First-principles data

Crystal & Symmetry & System & Method & Average volume per atom [Å^3/atom] & observed \\
\hline
Ga3TeSe2 & Cm & +1% biaxial strain in the (001) plane & PET-OMAD-S+D3(BJ) (machine-learned potential) & 25.0 & - \\
LiHClBr & Cm, no. 8 & - & PET-OMat-S (machine-learned potential) & 23.7 & - \\
LiCuSe (lithium copper selenide) & F-43m, no. 216 & - & hybrid DFT (HSE06) & 16.7 & - \\
Hf-Pt-Cu compound Hf3PtCu2 & P4/mmm, no. 123 & - & DFT (PBEsol) & 16.8 & - \\
AgCdSn & I4mm & - & BEEF-vdW & 23.5 & - \\
InAlPAs & Pmm2, no. 25 & -0.75% axial strain in the [001] direction & DFT (PBEsol) & 24.0 & - \\
MgAs4 & P21/c & - & r2SCANh & 23.3 & MgAs4 (P41212): volume 22.91 Å³/atom (diffraction) \\
Zr-Mo compound Zr5Mo & C2/m, no. 12 & ε_biax = +1.2% in the (001) plane & DFT (r2SCAN) & 22.1 & - \\